Computed values

With DFT (LDA), we obtain for WFe2AuN [P4/mmm] (on the lattice of CrFe2AuN) a density of states N(E) averaged over approximately EF ± 0.2 eV of 0.982 states/eV per atom, a near-EF spin polarization of -1.71 % and a maximum site-projected spin moment of 1.122 μ_B.
Calculations on Cs3Ag2I [P4/mmm] with vdW-DF2 yield a bulk modulus B of 10 GPa.
Calculations on Ba1 Ca2 N1 P1 [P4/mmm, no. 123] (at p = 4.5 GPa) with PET-OMAD-S (machine-learned potential) yield an atomic volume of 22.3 Å3/atom.
Calculations on Fe1 Mo1 P2 Sr1 [I-4m2, no. 119] with PBEsol+DMFT yield a largest local d moment surviving at long times in the paramagnet of 1.638 μ_B and a max. d-shell μ_inst of 2.216 μ_B.
Calculations on Sr2Si3O8 [C2/m] with DFT (LDA) (remark: doubtful: it includes the strain energy of another functional's geometry) yield a ΔHf of -3.21 eV/atom.
Calculations on Se1 Sn1 [P2_1/m, no. 11] with HISS+SOC yield a calculated direct gap Eg,dir of 1.174 eV and a hole eff. mass (directional harmonic avg.) of 0.149 m0. When Se1 Sn1 (orthorhombic (GeS-type, Pnma)) is measured, the smallest direct gap is 1.07 eV (single crystal, 20 K, photoreflectance). When Se1 Sn1 (orthorhombic, distorted NaCl, Pnma) is measured, the hole mass is 0.15 m_e.
With rVV10, we obtain for C15H10O2 [P-1, no. 2] (at p = 1.5 GPa) an atomic volume of 8.6 Å3/atom. When C15H10O2 (P-1) at ambient pressure is measured, the volume is 9.78 Å³/atom (296 K, diffraction).
Calculations on B8 Fe1 Mn1 [P2/m, no. 10] with DFT-HSE06 yield a magnetic moment of 0.07 Bohr magnetons per atom.
Calculations on Cs2TlScCl6 [P4/mmm] with DFT-PBEsol yield an atomic volume of 32.4 Å3/atom.
With DFT-HSE06, we obtain for S1 Sn5 Te4 [R-3m, no. 166] (at p = 2 GPa) a calculated energy band gap of 0.00 eV.
With DFT-PBEsol, we obtain for NbMoW5 [Cm] (+3% biaxial strain in the (001) plane) (remark: doubtful: it relaxed to a cell whose proportions differ from the given one's by over 8%) a density of states N(E) averaged over approximately EF ± 0.2 eV of 0.425 states/eV per atom, an elastic strain energy of 41.22 meV atom⁻¹ and an avg. in-plane stress (+ = tension) of 13.86 GPa.
Calculations on Br6 Ca2 K1 Tl1 [R3, no. 146] (keeping the KTlPb2Br6 lattice) with DFT-HSE06 yield a calculated energy band gap of 5.24 eV.
Calculations on Fe1 Mn1 Se2 [P-4m2, no. 115] with r2SCAN+rVV10 (remark: doubtful) yield an atomic volume of 18.5 Å3/atom.
With DFT-PBEsol, we obtain for PdPtNi6 [P-6m2] (spins alternating (0001) planes) a ρ of 11.77 g cm⁻³ and a nearest-neighbor distance averaged over all atoms of 2.487 Å.
With DFT-PBEsol, we obtain for Co1 Gd6 Te2 [P-62m, no. 189] (-1% uniaxial strain parallel to [0001]) a strain averaged over the two transverse directions of 0.271 %.
Calculations on IrMo4Al5 [P4/mmm] with DFT-HSE06 (remark: without LO-TO splitting) yield a maximum zone-center phonon frequency (no LO-TO splitting) of 380 cm^-1.
With PET-OMat-S (machine-learned potential), we obtain for Au2 Ba2 Bi1 Lu1 Te6 [C2/m, no. 12] a ΔHf of -0.94 eV/atom.
With DFT (LDA), we obtain for Mn1 Mo1 Se4 [C2/m, no. 12] a magnetic moment of 0.35 Bohr magnetons per atom.
With BLYP, we obtain for Ge3 Si10 Sn1 [R3m, no. 160] a density of states N(E) averaged over approximately EF ± 0.4 eV of 0.082 states/eV per atom.
With MACE-MPA-0 (machine-learned potential), we obtain for Fe3 Ge4 Ti1 Y2 [C222, no. 21] (remark: without LO-TO splitting) a maximum zone-center phonon frequency (no LO-TO splitting) of 227 cm^-1.
Calculations on LiLa2RuO6 [C2/m] (-2.4% biaxial strain in the (001) plane) with DFT-PBEsol yield a magnetic moment of 0.30 Bohr magnetons per atom.
Calculations on Co1 Ge2 [I4/mmm, no. 139] with DFT-r2SCAN yield a ΔHf of 0.37 eV/atom.
With RPA@r2SCAN, we obtain for Pt7 Ta1 [Fm-3m, no. 225] a ΔHf of -0.36 eV/atom.
With vdW-DF, we obtain for Ag1 Ca4 Pt1 [C2/c, no. 15] (+0.8% biaxial strain parallel to (001)) a density of states N(E) averaged over approximately EF ± 0.4 eV of 0.638 states/eV per atom.